First-principles data

## MoTiCN (R3m), cell parameters taken from TiZrCN
HSE06 results
electronic DOS in a window of about ±0.2 eV centered on the Fermi energy: 0.327 states/eV per atom
mean Fermi speed: 5.973 10⁵ m/s

## KPtF3 (Pm-3m)
r2SCAN results
electronic DOS in a window of about ±0.2 eV centered on the Fermi energy: 0.261 states/eV per atom

## La<sub>2</sub>Se<sub>2</sub>HF (P-6m2)
PET-MAD-S 1.6+D3(BJ) (machine-learned potential) results
Hill shear modulus: 43.37 GPa
Young's modulus (Voigt–Reuss–Hill average): 109.5 GPa
elastic constant C<sub>11</sub>: 152.1 GPa
elastic constant C<sub>12</sub>: 65.25 GPa
elastic constant C<sub>13</sub>: 40.70 GPa
elastic constant C<sub>33</sub>: 109.4 GPa

## Re<sub>2</sub>W<sub>6</sub>Cr<sub>3</sub> (C2/m)
PET-OMat-S (machine-learned potential) results
E<sub>form</sub>: 0.09 eV atom⁻¹

## WYAs<sub>3</sub> (P2<sub>1</sub>/m), (001)-plane biaxial strain: -1.5%
rSCAN results
computed bandgap energy: 0.00 eV

## SnMg<sub>4</sub>SiO<sub>8</sub> (P3m1)
SevenNet-l3i5+D3(BJ) (machine-learned potential) results
E<sub>form</sub>: -2.49 eV atom⁻¹

## CoGeO3 (R32), spins alternating (10-10) planes
BEEF-vdW results
maximum spin magnetic moment on a single atom: 2.557 μB
expt.: CoGeO3 (C2/c): ordered moment = 4.39 μB (single crystal, for Co, 3 K, single-crystal neutron diffraction)

## RuGe (C2/m), uniaxial strain ε = +2% along [001]
optPBE-vdW results
electronic DOS in a window of about ±0.2 eV centered on the Fermi energy: 0.771 states/eV per atom